* AuLiI4 (P2_1/c, No. 14), (001) plane strained biaxially by +0.5%: PBE+D3(BJ) volume 32 Å³ per atom; vs measured: unstrained AuLiI4 (P21/c): volume = 33.09 Å³/atom (diffraction)
* ZrBi2PbO6 (R32, No. 155), under an applied pressure of 6 GPa: DFT-PBE volume 16 Å³ per atom
* cupric selenide (CuSe) (Cmcm, No. 63), (001) plane strained biaxially by -0.8%: DFT-PBEsol density of states within about 0.4 eV of the Fermi level 0.338 states/eV per atom, energy relative to the unstrained cell 2.063 meV/atom
* PtTi2ZrSi4 (Pm, No. 6): PET-OMat-S (machine-learned potential) formation energy -0.6 eV per atom